DFT results

At the r2SCAN+rVV10 level, the (100) monoclinic InAsS surface (P2$_{1}$/m) shows a specific surface energy of 0.24 J/m^2. According to r²SCAN, Nd3SbSe2 (Immm) has a calculated density of 6.87 g/cm3, an energy above the convex hull of competing phases of 7 meV/atom and a density of states at the Fermi level of 0.43 per eV per atom. At the r2SCAN+U+rVV10 level, sidorenkite (sodium manganese carbonophosphate) shows an E$_{form}$ of -2.24 eV atom⁻¹. At the r²SCAN level, orthorhombic ZnBe$_{31}$O$_{32}$ (Fmm2) shows a calculated band gap E$_{g}$ of 7.21 eV. At the r²SCAN level, α-molybdenum monoboride shows a surface formation energy of the most favourable termination of the easiest face at the B-rich extreme of 2.89 J/m^2 and a WF of the most easily formed facet in its most stable termination at the boron-rich chemical potential limit of 4.60 eV. At the band alignment (HSE06, as a correction to r2SCAN+U) level, the (010) facet of monoclinic CaWO$_{4}$ (calcium tungstate) (P2/c) (against: InP) shows a barrier height for electron injection from InP (HSE06) of 1.02 eV, a HSE06 hole injection barrier from InP of 2.59 eV and a limiting band-offset barrier for carriers from InP at the most stable face (HSE06) of 1.02 eV. At the r²SCAN level, trigonal LiNiSb$_{2}$ (P$\bar{3}$m1) shows a mean atomic volume of 20.1 Å^3/atom. According to r2SCAN+rVV10, the (0001) trigonal Th$_{2}$Os surface (P$\bar{3}$m1) has a work function φ of 2.88 eV. At the r²SCAN level, monoclinic Sr$_{2}$Zr$_{3}$O$_{8}$ (C2/m) shows a r2SCAN-calculated ε$_{inf}$ of 3.65. At the r²SCAN level, the (001) orthorhombic Pb$_{2}$MgO$_{3}$ surface (Pnma) shows a specific surface energy of 0.31 J/m^2. According to r²SCAN, tetragonal ZrNi$_{2}$Si$_{3}$ (I4/mmm) has a mean atomic volume of 13.9 Å^3/atom. According to GGA-PBEsol, LaW4O12 (Im-3m) has an E$_{form}$ of -2.45 eV atom⁻¹. At the r2SCAN+rVV10 level, the (103) tetragonal LaAl$_{4}$ surface (I4/mmm) shows a specific surface energy of 0.99 J/m^2. According to r2SCAN+U, tetragonal Mo$_{2}$O$_{5}$ (molybdenum pentoxide) (P4/n) has a calculated band gap E$_{g}$ of 0.33 eV. At the RPA, on RPBE's structures level, the (0001) facet of hexagonal Hf$_{2}$PbC (hafnium lead carbide) (P6$_{3}$/mmc) shows a CO adsorption energy (RPA) of -2.30 eV. According to spin-polarised G0W0@r2SCAN (with r2SCAN+U's spin-orbit coupling added), orthorhombic MgV$_{2}$O$_{5}$ (Cmcm) (start: r²SCAN) has a r2SCAN+G0W0 band gap with SOC of 3.54 eV, an energy separation between spin-up and spin-down conduction band minima from single-shot GW on r2SCAN with SOC of 0.00 eV and a position of the lowest empty d state relative to the CBM from r²SCAN-based G₀W₀ with spin-orbit coupling of 0.00 eV. According to r²SCAN, tetragonal ThMn$_{2}$Si$_{2}$ (I4/mmm) has a maximum local magnetic moment of 3.36 Bohr magnetons, a magnetisation μ$_{0M}$ of 0.00 T, a Fermi-level spin polarization magnitude of 0.00 % and an energetic preference for ferromagnetism over the lowest-lying alternative ordering of -107 meV per magnetic atom. Experimentally, ThMn2Si2 (I4/mmm) has an ordered moment of 1.75 μB (tetragonal, for Mn). According to r²SCAN, inverse perovskite Eu$_{3}$PbO has a maximum local magnetic moment of 6.67 Bohr magnetons, a magnetisation μ$_{0M}$ of 1.93 T, a Fermi-level spin polarization magnitude of 97 % and an energetic preference for ferromagnetism over the lowest-lying alternative ordering of 26 meV per magnetic atom. According to HSE, tetragonal MgGeAs$_{2}$ (magnesium germanium arsenide) (I$\bar{4}$2d) has a calculated band gap E$_{g}$ of 1.57 eV. According to RPBE, the (010) orthorhombic ReRu$_{6}$Ga$_{5}$ surface (Cmmm) has an E$_{ads}$(H) from RPBE of -0.24 eV, an E$_{ads}$(S) from RPBE of -1.093 eV and a ΔE_H* − ΔE_S* (RPBE) of 0.85 eV. According to r²SCAN, TiSn7O16 (Immm) has a net magnetization of 0.00 μ_B/atom. At the r2SCAN+rVV10 level, triclinic Rb$_{2}$MoAs$_{2}$O$_{9}$ (P$\bar{1}$) shows a G-modulus of 19 GPa and a Young's modulus (Y) of 48 GPa. According to HSE, trigonal ordered MoSe$_{0.5}$S$_{1.5}$ (P3m1) has a calculated E$_{g}$ (direct) of 1.62 eV and a calculated band gap including spin-orbit coupling of 1.15 eV. In experiments on MoSe0.5S1.5 (alloy, P63/mmc), the optical gap is 1.79 eV (1 layer, photoluminescence). According to r²SCAN, La3PbSn6 (Cmmm) has a net magnetization of 0.00 μ_B/atom. According to r²SCAN, cobalt metasilicate orthopyroxene has an E$_{form}$ of -2.25 eV atom⁻¹. At the r2SCAN+rVV10 level, SrCu2O2 (I41/amd) shows a separation between the STH level and the top of the valence band of 0.42 eV and a stabilisation energy of the self-trapped hole relative to the delocalised hole of 0.057 eV. According to r²SCAN, monoclinic Pd$_{6}$PtIn (C2/m) has an incompressibility of 183 GPa. At the r2SCAN+rVV10 level, rhombohedral Pb$_{3}$As$_{2}$ (R$\bar{3}$m) shows a calculated density of 8.94 g/cm3, an energy above the convex hull of competing phases of -20 meV/atom, a cohesive energy per atom of 3.19 eV atom⁻¹ and a density of states at the Fermi level of 0.17 per eV per atom. At the an optimally tuned hybrid (PBE-based, with a spin-orbit correction) level, HfGeO4 (I41/a) shows a calculated smallest vertical gap minus fundamental gap at the optimally tuned hybrid level of 0.15 eV. According to r²SCAN, the (21$\bar{1}$) monoclinic Pd$_{5}$Se surface (C2/m) has a specific surface energy of 0.85 J/m^2. According to r²SCAN, tetragonal MgTi$_{4}$Co$_{5}$ (P4/mmm) (remark: the magnetic order is undecided) has a net magnetization of 0.33 μ_B/atom. According to B3LYP, tetragonal Cu$_{7}$PtP$_{8}$N$_{16}$ (I$\bar{4}$) has a net magnetization of 0.00 μ_B/atom.